Simulation summary

formula  space group  method  result  measured
SrHgC2O6  P21/c  an optimally tuned hybrid (PBE-based, with a spin-orbit correction)  computed E_g^dir − E_g (optimally tuned hybrid) 0.15 eV  -
Sb2OCl8  C2/m  r2SCAN+D4  net magnetic moment μ 0.00 μB per atom  -
LiHfSn  P63/mmc  DFT-r2SCAN  modulus of rigidity 66.8 GPa  -
VFeTl2F6  Immm  r2SCAN+U  maximum on-site magnetic moment 3.50 Bohr magnetons; magnetization 0.00 T; E(lowest non-FM order) − E(FM) -1 meV per magnetic atom  -
TlLu3N  Pm-3m  DFT-r2SCAN  enthalpy of formation -1.06 eV per atom  -
EuRb3O3  C2/m  DFT-r2SCAN  enthalpy of formation -1.80 eV per atom  -
FeMnKP2  Cmme  r2SCAN+rVV10  mass per unit volume 3.49 g/cm3; cohesive energy E_c 3.87 eV per atom  -
U4Os7Si6  Im-3m  PET-OMat, quasi-harmonic to first order (on a structure that the potential relaxed and DFT didn't)  orientationally averaged coefficient of linear thermal expansion α at room temperature from a machine-learned interatomic potential 6.7 ×10⁻⁶ K⁻¹; mean α_L (ML potential, 300–1000 K) 7.1 ×10⁻⁶ K⁻¹; Grüneisen γ (300 K, ML potential) 1.81; α_a(300 K) from a machine-learned interatomic potential 6.7 ×10⁻⁶ K⁻¹; b-axis CTE at room temperature (ML potential) 6.7 ×10⁻⁶ K⁻¹; thermal expansion coefficient along the c axis at room temperature from a machine-learned potential 6.7 ×10⁻⁶ K⁻¹  -
Np2Cs2O7  C2/m  DFT-r2SCAN  mass per unit volume 6.62 g/cm3; formation energy ΔE_cp relative to the most competing phases -41 meV per atom; cohesive energy E_c 5.57 eV per atom  -
tetragonal TcCsO4  -  DFT-r2SCAN  atomic volume 21.3 A^3/atom  -
CsHgIrF6  Imma  DFT-r2SCAN  enthalpy of formation -1.93 eV per atom  -
Ga4Ba3O9  C2  DFT-r2SCAN  net magnetic moment μ 0.00 μB per atom  -
ThMnF8  Amm2  DFT-r2SCAN  mass per unit volume 4.68 g/cm3; formation energy ΔE_cp relative to the most competing phases 38 meV per atom; cohesive energy E_c 5.09 eV per atom  -
FeMn2SbO6  R3  DFT-PBE  maximum on-site magnetic moment 3.90 Bohr magnetons; magnetization 0.51 T; E(lowest non-FM order) − E(FM) -265 meV per magnetic atom  FeMn2SbO6 (ilmenite-type, Fe/Sb disordered, R-3): saturation moment per atom 0.435 μB (ceramic, 10 K, SQUID magnetometry)
NaMgPt2Zn4  P4/mmm  DFT-r2SCAN  enthalpy of formation -0.41 eV per atom  -
chalcopyrite MgSiP2  I-42d  DFT-PBE  computed direct band gap 1.37 eV  band gap 2.03 eV (chalcopyrite, 298 K, pseudodirect, E perpendicular to c, photoconductivity)